Calculated properties

formula & space group & system & experimental value & method & calculated energy band gap [eV] \\
\hline
Ta2GeTe & Imm2 & (010) surface, 5.4 Å film & - & PBEsol & 0.0 \\
TiHf2CN2 & P3m1 & - & - & rev-vdW-DF2 & 0.0 \\
scandium aluminum indium nitride (Sc5Al2InN8) & Cmm2 & - & - & r²SCAN & 1.4 \\
Cd2TeSe & P-4m2 & - & - & PBE0@PBE & 1.8 \\
TiSiO4 & P2_1 & (001) facet, 4.8-Å-thick slab & - & AM05 & 1.1 \\
titanium zirconium oxide (TiZrO4) & P2_1/c & - & TiZrO4 (alloy, Pbcn): band gap = 3.65 eV (diffuse reflectance at room temperature) & vdW-DF-cx & 2.1 \\
palladium nickel germanide (PdNiGe2) & Pmn2_1 & (010) facet, 5.6-Å-thick slab & - & optB86b-vdW & 0.0 \\
monoclinic ZrO2 & P2_1/c & (100) facet, 5.1-Å-thick slab & bulk ZrO2 (P21/c): band gap = 5.5 eV & PBE0@PBE & 5.9 \\
Ti-W compound TiW4 & R-3m & (0001) facet, 4.6-Å-thick slab & - & PBE & 0.0 \\
Sn3GeO8 & Immm & - & - & HSE06@PBE & 3.0 \\
hafnium titanium carbide (Hf2TiC3) & Cmmm & (010) facet, 20.3-Å-thick slab & - & r²SCAN & 0.0 \\
Al2PAs & R-3m & (11-20) facet, 16.4-Å-thick slab & - & LDA & 0.0 \\